## orthorhombic NiGe (Pnma)
AM05 results
density of electronic states g(E) within roughly 0.2 eV on either side of the Fermi level: 0.291 states/eV per atom

## ordered InTe0.5S0.5 (R-3m)
r²SCAN results
formation energy per atom: -0.43 eV atom⁻¹

## rock-salt InN
r²SCAN results
volume: 12.7 Å³ per atom
experiment: InN (P63mc): volume 15.39 Å³/atom (diffraction)

## Al3NPAs (Imm2)
PET-MAD-S 1.6 (machine-learned potential) results
formation energy per atom: -0.69 eV atom⁻¹

## ordered Hf0.5Zr0.5O2 (P-4m2), (001)-plane biaxial strain: -2.25%
PBE results
(001) out-of-plane strain: 1.117 %

## Gd2HgSi3 (P6/mmm)
PBE+U results
magnetic moment per atom: 0.00 μB per atom

## β-Si3N4 (P63/m), +1.2% uniaxial strain along [1-100]
PBEsol results
electron effective mass: 0.50 m₀
experiment: Si3N4 (amorphous): electron mass 0.5 m_e (film, approximate value)

## SiGeAs2O (P21)
PBEsol results
formation energy per atom: -0.52 eV atom⁻¹

## zinc-blende Sn0.5Ge0.5
PBEsol+SOC results
theoretical VBM–CBM gap: 0.00 eV

## InPt (Pm-3m)
r²SCAN results
remark: without LO-TO splitting
highest Γ-point phonon frequency: 126 cm-1

## ordered Ga0.75Al0.25As (Amm2)
PBE results
electron effective mass: 0.03 m₀

## Ca2MgPbGe2 (P-4m2), (110)-plane biaxial strain: +1.2%
MACE-MPA-0 (machine-learned potential) results
volume: 28.6 Å³ per atom

## CaPd5 (P6/mmm), +0.8% biaxial strain in the (0001) plane
SevenNet-0 (machine-learned potential) results
strain energy per atom: 1.144 meV per atom
average in-plane stress (σxx + σyy)/2 (tensile > 0): 1.221 GPa

## NbSe2, sheet, -2.4% biaxial strain in its plane
PET-MAD-S 1.6 (machine-learned potential) results
strain energy per atom: 12.07 meV per atom
mean in-plane 2D stress (positive = tensile): -2.351 N/m

## Nd2CuO4 (I4/mmm)
r²SCAN results
remark: doubtful
density of electronic states g(E) within roughly 0.2 eV on either side of the Fermi level: 0.143 states/eV per atom
spin polarization P close to the Fermi level: 16.06 %

## InAlN2 (Pna21)
PBE results
structural energy difference relative to the Cm form: -61.58 meV per atom